Co2ZrAs2 in No. 139 by MS-PBEl → net moment 0.3 μB per atom
FeCu3 in P4/mmm by PBEsol+SOC → net moment 0.0 μB per atom
Ni2PdCo in No. 123 by r²SCAN-L (remark: doubtful: the cell isn't fully relaxed) → net moment 0.9 μB per atom
RhNiMnSc in No. 47 by HSE06 hybrid DFT → net moment 1.3 μB per atom
AuNiTe in No. 216, fixed NiCuTe cell by r²SCAN+rVV10 → net moment 0.0 μB per atom
Ni2CoMnTe8 in No. 12 by PBEsol+SOC (remark: not the ground state) → net moment 0.2 μB per atom
NiCoS2 in P-4m2 by rev-vdW-DF2 → net moment 0.0 μB per atom
Al3CuFe2 in No. 123, +0.75% [110] uniaxial strain by r2SCAN meta-GGA (remark: doubtful: the cells may be in different spin or electronic states, so their differences needn't come from the stated change) → net moment 0.6 μB per atom
MgMn3OTe3 in C2 by DFT (PBEsol) → net moment 0.0 μB per atom
MnC2N2S2 in P-1 by r²SCAN+rVV10 → net moment 0.0 μB per atom
Ga2Co2LaB in No. 123, applied [100]–[001] shear of +2.25% by HSE06 hybrid DFT → net moment 0.3 μB per atom
ScGdO2 in No. 166, at 12 gigapascals by r2SCAN meta-GGA → net moment 1.8 μB per atom
Fe4Al3 in I4/mmm, +4.5% uniaxial strain along [001], other dimensions held by r2SCAN meta-GGA → net moment 1.4 μB per atom
MnCo2Sn in Fm-3m, +3% biaxial strain in the (001) plane by DFT (PBEsol) → net moment 1.3 μB per atom [experimental value: unstrained MnCo2Sn (L2_1 Heusler, Fm-3m): saturation moment per atom = 1.25 μB (magnetic measurements)]
MnIr in Pmma by DFT (PBEsol) → net moment 0.0 μB per atom
PbCo2La2Si in No. 99 by DFT-LDA → net moment 0.2 μB per atom
manganese carbodiimide in No. 187 by HSE06 hybrid DFT → net moment 0.0 μB per atom
Fe4NbSc in No. 216 by r²SCAN+rVV10 → net moment 1.2 μB per atom [experimental value: Sc0.5Nb0.5Fe2 (alloy, P63/mmc): saturation moment per atom = 0.1433 μB (4 K, magnetometry)]
D019 Co3W, (0001)-plane biaxial strain: -3% by r2SCAN meta-GGA → net moment 0.4 μB per atom
Heusler SnCo2Fe in No. 225 by DFT (PBEsol) → net moment 1.4 μB per atom [experimental value: SnCo2Fe (Fm-3m): saturation moment per atom = 1.295 μB (film, 5 K, magnetometry)]
PtReHfSe6 in No. 156 by DFT-LDA → net moment 0.1 μB per atom
thallium cobalt trichloride in No. 194, (10-10)-plane biaxial strain: -0.8% by r2SCAN meta-GGA → net moment 0.6 μB per atom
MnCd3Se4 in No. 160 by HSE12s (remark: not the ground state) → net moment 0.6 μB per atom
NiPdCl6 in No. 148 by r2SCAN meta-GGA (remark: not the ground state) → net moment 0.2 μB per atom